Within DFT (r2SCAN), Sr2MnReO6 in Fm-3m (remark: doubtful) is found to have a near-Fermi-level density of states (DOS, window half-width ≈ 0.2 eV) of 0.454 states/eV per atom, a spin polarisation in the vicinity of the Fermi level of -27.21 % and a largest local magnetic moment (spin contribution) of 3.892 μ_B.
Within MACE-MPA-0 (machine-learned potential), orthorhombic Ag$_{5}$Al$_{7}$ in Amm2 is found to have a minimum optical phonon frequency ω$_{min}$ at the Γ point (imaginary modes negative) of 57.42 cm^-1.
Cs4Tl4Te4SeS in P-1 (-0.75% biaxial strain in the (001) plane) was studied in GAM, where its V/N equals 47.3 Å^3/atom.
Within M06-SX, trigonal Sr$_{3}$Ag$_{2}$Zn$_{2}$As$_{4}$ in P$\bar{3}$m1 (on the lattice of Sr3Ag2Zn2P4) is found to have a calculated bandgap of 0.00 eV.
Within WC, rhombohedral Y$_{4}$N$_{3}$ in R$\bar{3}$m is found to have a near-Fermi-level density of states (DOS, window half-width ≈ 0.2 eV) of 0.226 states/eV per atom.
Within rev-vdW-DF2, BiSc5Se6Te3 in P3m1 is found to have a calculated bandgap of 0.57 eV.
Within SOGGA, Al2B5N4Sb3 in R3m is found to have a near-Fermi-level density of states (DOS, window half-width ≈ 0.4 eV) of 0.224 states/eV per atom.
tetragonal CaAgBi in P4/nmm was studied in WC, where its V/N equals 26.1 Å^3/atom.
Within mBJ, tetragonal B$_{2}$SbAs in P$\bar{4}$m2 is found to have a calculated lowest direct band-gap energy E$_{dir}$ of 0.985 eV.
Within DFT (r2SCAN), rhombohedral Cd$_{6}$S$_{5}$Se in R3m (at 0.5 GPa) is found to have an electron effective mass m* of 0.14 m₀.
CoPt5Zn4 in P4/mmm (+0.5% biaxial strain in the (001) plane) was studied in r2SCAN+rVV10, where its total magnetic moment per atom equals 0.25 μ_B/atom.
Within r2SCAN+SOC, triclinic VTaS$_{4}$ in P$\bar{1}$ is found to have a calculated bandgap of 0.00 eV.
trigonal KNaMnCl$_{6}$ in P312 was studied in DFT (PBEsol), where its Hill-averaged shear modulus G$_{H}$ equals 4.52 GPa, its modulus of elasticity (Hill average) equals 12.11 GPa, its elastic constant C$_{11}$ equals 23.12 GPa, its elastic constant C$_{12}$ equals 14.54 GPa, its elastic constant C$_{13}$ equals 8.80 GPa and its elastic constant C$_{33}$ equals 12.65 GPa.
cubic WCoSi in F$\bar{4}$3m was studied in DFT (LDA), where its ΔE$_{f}$ equals -0.16 eV/atom.
Fe7Co2Al3 in C2/m was studied in PET-OMat-S (machine-learned potential), where its Hill-averaged shear modulus G$_{H}$ equals 72.67 GPa, its modulus of elasticity (Hill average) equals 190.2 GPa, its Voigt-Reuss-Hill Poisson ratio ν$_{VRH}$ equals 0.309, its polycrystalline longitudinal elastic wave velocity v$_{l}$ equals 6.114 km s⁻¹, its transverse acoustic velocity v$_{T}$ in polycrystalline form equals 3.215 km s⁻¹ and its Debye temperature derived from elastic moduli equals 472.7 K.
Within LAK, Ti4N5 in I4/m is found to have a reflectance (589 nm) of 37.53 %, an index of refraction n for 589 nm light of 3.731, an extinction coefficient at 589 nm of 1.229, an index of refraction n for 193 nm light of 2.204 and an extinction coefficient at 193 nm of 1.891.
orthorhombic Ca$_{3}$GeO in Imma (+2% uniaxial strain along [100]) was studied in DFT (PBEsol), where its calculated bandgap equals 0.00 eV. Measurements on unstrained Ca3GeO (Imma) find a band gap of 0.8 eV (powder, diffuse reflectance).
rhombohedral NaHg in R$\bar{3}$m was studied in DFT (PBEsol) (remark: doubtful: it relaxed to a cell whose proportions differ from the given one's by over 8%), where its V/N equals 25.1 Å^3/atom. In the lab, NaHg (Cmcm) shows a volume of 25.26 Å³/atom (diffraction).
GaAlAs2 in P-4m2 (+5.4% shear strain between [100] and [001]) was studied in DFT (LDA), where its m$_{h}$* (harmonic average over directions) equals 0.155 m₀, its E(ε) − E(0) equals 11.45 meV/atom and its shear stress τ equals 3.050 GPa.
tetragonal La$_{2}$Pd$_{4}$Si$_{4}$ON in P4/mmm was studied in DFT (r2SCAN), where its V/N equals 16.5 Å^3/atom.
Ag3ClI2 in Imm2 was studied in TASK, where its calculated lowest direct band-gap energy E$_{dir}$ equals 2.754 eV.
Ca2YS3 in P-3m1 was studied in DFT (r2SCAN), where its B$_{0}$ equals 73 GPa.
Within DFT (PBEsol), monoclinic Ta$_{2}$O$_{5}$ in C2/m (-1.5% biaxial strain in the (010) plane) is found to have an electron effective mass m* of 0.68 m₀.
rhombohedral CaSc$_{2}$FeO$_{6}$ in R$\bar{3}$ was studied in CHGNet 0.3.0 (machine-learned potential), where its elastic constant C$_{44}$ equals 27.30 GPa, its Voigt-Reuss-Hill Poisson ratio ν$_{VRH}$ equals 0.287, its polycrystalline longitudinal elastic wave velocity v$_{l}$ equals 6.288 km s⁻¹, its transverse acoustic velocity v$_{T}$ in polycrystalline form equals 3.434 km s⁻¹ and its Debye temperature derived from elastic moduli equals 489.0 K.
Within MS-B86bl, Ba2AuN in R-3m (remark: doubtful) is found to have a m$_{h}$* (harmonic average over directions) of 0.571 m₀.
Within hybrid DFT (HSE06), a nanosheet of C$_{3}$NH$_{5}$I (on the lattice of C3NH5Br) is found to have a calculated bandgap of 4.64 eV.
Within HISS, PdPt3Si4 in Cc is found to have a calculated bandgap of 0.00 eV.
Mn2HfMoO8 in Cmmm was studied in DFT (PBEsol), where its Hill-averaged shear modulus G$_{H}$ equals 110.0 GPa, its modulus of elasticity (Hill average) equals 285.5 GPa, its largest local magnetic moment (spin contribution) equals 2.553 μ_B, its Voigt-Reuss-Hill Poisson ratio ν$_{VRH}$ equals 0.297, its polycrystalline longitudinal elastic wave velocity v$_{l}$ equals 7.485 km s⁻¹ and its transverse acoustic velocity v$_{T}$ in polycrystalline form equals 4.019 km s⁻¹.
tetragonal Co$_{2}$AuCuN in P4/mmm was studied in BEEF-vdW (remark: not the ground state), where its total magnetic moment per atom equals 0.00 μ_B/atom.
Ba3HfTiMnO9 in P3m1 was studied in DFT (PBEsol), where its ΔE$_{f}$ equals -3.04 eV/atom.
Within DFT (LDA), MnRhNiIn in Pmmm is found to have a ΔE$_{f}$ of -0.07 eV/atom.
Within MACE-MPA-0 (machine-learned potential), cubic PdCu$_{4}$Ga in F$\bar{4}$3m (remark: without LO-TO splitting) is found to have a highest Γ-point phonon frequency of 344 cm^-1.